Simulation summary

According to a photodiode's simulation (drift-diffusion, with HSE06's gap and carriers and r2SCAN's spectrum), BaMg2BiSb (Pnma) (wavelength: 980, thickness: 1000, diameter: 20, bias: 1, gap: HSE06, bands: hse06) has a photodetector bandwidth of 5.59 GHz, a QE (λ = 980 nm) of 96 %, a product of 3 dB bandwidth and QE of 5.34 GHz and a saturation current density J_sat of 659.0 A/cm². At the Boltzmann equation in r2SCAN+U level, CuPdO2 (Pmna) (temperature: 300) (remark: without scattering by spins) shows an average lattice thermal conductivity at 300 K (r2SCAN+U) of 60.0 W m-1 K-1, a κ_lat along the lowest-conductivity axis (T = 300 K, BTE, r²SCAN+U) of 58.40 W m-1 K-1 and a κ_lat anisotropy ratio (max/min) at 300 K from BTE calculations using r2SCAN with a Hubbard U correction of 1.08. Experiment gives Li2W2O7 (P-1) a volume of 12.26 Å³/atom (diffraction). According to r2SCANh, Li2W2O7 (C2) has a V/N of 12.0 Å³/atom. According to r2SCAN+U, FeGaRh2O6 (No. 146) has a V/N of 10.3 Å³/atom. According to rev-vdW-DF2, BiSbB3N3 (No. 143) has a density of 4.70 g cm⁻³ and an E_hull (compound itself excluded from the hull) of 53 meV/atom. At the PBEsol level, the ScHfNb4(10-12) surface (No. 164) shows a workfunction of 3.68 eV. According to r2SCAN+rVV10, Sn6Ge7Te10S3 (No. 146) has a bulk modulus of 34 GPa. At the AMSET without the carriers' screening of phonons (r2SCAN's bands fitted to HSE06's, with spin-orbit coupling) level, RbCu2TaTe4 (Pma2) (temperature: 300, bands: hse06, carriers: electrons, doping: 19) shows a μn at 300 K from AMSET of 11 cm²/Vs, an electron drift mobility along the second-best axis at T = 300 K from AMSET of 14 cm²/Vs, a POP share of the total electron scattering rate at 300 K (pure crystal) of 98 %, a 1/τ_POP (electrons, pure crystal, 300 K) of 152.1 per ps, an electron mobility at n = 10¹⁹ cm⁻³ and 300 K (AMSET) of 9 cm²/Vs and a σ (AMSET, ne = 10¹⁹ cm⁻³, T = 300 K) of 14 S/cm. According to r2SCAN, VB (I41/amd) has a magnetic moment per atom of 0.00 μB per atom. According to r2SCAN, Zn2HfZrN4 (Pmc21) has a formation enthalpy of -1.10 eV per atom. At the r2SCAN+rVV10 level, Pt2InAs (No. 187) shows a V/N of 18.8 Å³/atom. At the r2SCAN+rVV10 level, the SiCO4(101) surface (No. 82) shows a surface energy γ of 1.10 J m-2. According to r2SCAN, static, by perturbation theory, GeNb9O9Br20F (Cm) has a d_powder(ω = 0) of 88.85 pm/V and a maximum static SHG coefficient for parallel polarizations of 209.14 pm/V. At the r2SCAN+rVV10 level, TlYSe4 (No. 140) shows a shear elastic modulus of 24 GPa and an E of 61 GPa. At the r2SCAN level, spinel CuAl5S8 shows a formation enthalpy of -1.18 eV per atom. At the r2SCAN+rVV10 level, Cs2Zn3SnTe6 (No. 15) shows a formation enthalpy of -0.72 eV per atom.